[r2SCAN+U+rVV10] Ag2MnCl4 in Fd-3m: site magnetic moment (max.) = 4.34 μB, saturation magnetic polarisation J_s = 0.00 T, magnetic energy difference ΔE = E_other − E_FM (lowest-energy other order) = -2.4 meV per magnetic atom
[r2SCAN+rVV10] Sc2GeF8 in Pm: volume = 16.3 Å^3/atom
[r2SCAN+U] Cr8O21 in P-1: crystallographic density D_x = 3.07 g/cc, decomposition energy (negative if stable) = 38 meV/atom
[HSE06] α-BaCu2Se2: calculated min. direct gap = 1.74 eV [experiment: band gap 1.63 eV (diffuse reflectance)]
[r2SCAN+U] Fe3Cr2Si3O12 in Ia-3d (remark: the magnetic order is undecided): net spin moment = 0.90 μB per atom
[PBE] HfOS in P4/nmm: calculated min. direct gap = 1.11 eV
[r2SCAN] RbPbBiF6 in P3: net spin moment = 0.00 μB per atom
[r2SCAN] Li2CuO2 in C2/c: volume = 8.7 Å^3/atom [experiment: Li2CuO2 (Immm): volume 9.80 Å³/atom (diffraction)]